We ran DFT-r2SCAN on the (131) surface of Zr2ZnIn3 [Cmmm] and found that its surface energy is 1.19 J m-2.
When Pt2SnSb3 [P21] is calculated with DFT-r2SCAN, the formation energy per atom is -0.47 eV atom⁻¹.
We ran G₀W₀@HSE06 on Ni2SiO4 spinel and found that its minimum spin-conserving direct band gap (HSE06+G0W0) is 6.45 eV, its spin splitting of the conduction band edge (HSE06+G0W0) is 0.00 eV, its bandgap from single-shot GW on top of HSE06 is 6.45 eV and its VBM exchange splitting ΔE_ex (G₀W₀/HSE06) is 0.00 eV.
We ran DFT-r2SCAN on CuGe2P3 [Cc] and found that its formation energy per atom is -0.14 eV atom⁻¹.
We ran DFT-HSE06 on CuV5O12 [C2] (remark: the magnetic order is undecided) and found that its net spin moment is 0.11 μB/atom.
We ran G₀W₀@r2SCAN, before the exciton on GaOF [P41212] and found that its computed G₀W₀ quasiparticle gap (excitonic effects neglected) is 5.95 eV.
We ran DFT-r2SCAN on LaCoSb2 [P4/nmm] and found that its maximum on-site magnetic moment is 1.46 μ_B, its J_s is 0.00 T, its spin polarization ratio at the Fermi energy (absolute value) is 0.00 % and its energy advantage of parallel spin alignment over the best alternative arrangement is -23 meV per magnetic atom.
We ran DFT-HSE06 on Cu2CdGeTe2S2 [C2] and found that its computed VBM–CBM gap is 1.13 eV.
We ran DFT-r2SCAN on LiI [Fm-3m] (spin polarisation off) and found that its mean atomic volume is 27.3 A^3/atom. When LiI (Fm-3m) is measured, the volume is 27.00 Å³/atom (diffraction).
We ran DFT-r2SCAN on fluorite PaO2 and found that its rutile-phase energy relative to the reference structure is 149 meV/atom.
When SrCrF4 [I4/mcm] is calculated with DFT (HSE06), the energy gap E_g of the HSE06 starting point for one-shot GW is 4.31 eV.
When Zr5Ru19P12 [P-62m] is calculated with DFT-PBEsol, the mean atomic volume is 14.0 A^3/atom.